Computed values

crystal  symmetry  system  functional  remark  result  observed
rhombohedral lithium metavanadate  #148  -  GGA-PBEsol  -  orientationally averaged effective hole mass (harmonic average) 1.845 m0  -
orthorhombic potassium cobalt oxide (KCoO2)  #67  -1% biaxial strain in the (110) plane  GGA-PBEsol  -  volume per atom 13.7 Å^3/atom  unstrained KCoO2 (P4/nmm): volume = 14.36 Å³/atom (diffraction)
Ba2BiTaO6  Pmm2  -  GGA-PBEsol  doubtful  average electron effective mass 1.24 m0  -
monoclinic hafnium vanadium sulfide (HfVS4)  #11  -  GGA-PBEsol  -  volume per atom 17.4 Å^3/atom  -
M'-yttrium tantalate  -  +1% biaxial strain in the (100) plane  GGA-PBEsol  -  d_max from O to its first coordination shell 1.989 Å; perpendicular strain ε_⊥ along the (100) normal -0.680 %  -
tetragonal barium zirconium titanium oxide (Ba2ZrTiO6)  #123  -2.4% biaxial strain in the (001) plane  MACE-MPA-0 (machine-learned potential)  -  volume per atom 13.8 Å^3/atom  -
SnZnO2  P-6m2  -  MACE-MPA-0 (machine-learned potential)  -  heat of formation -1.03 eV per atom  -
KGdIr2S6  P4/mmm  -  GGA-PBE  -  volume per atom 20.5 Å^3/atom  -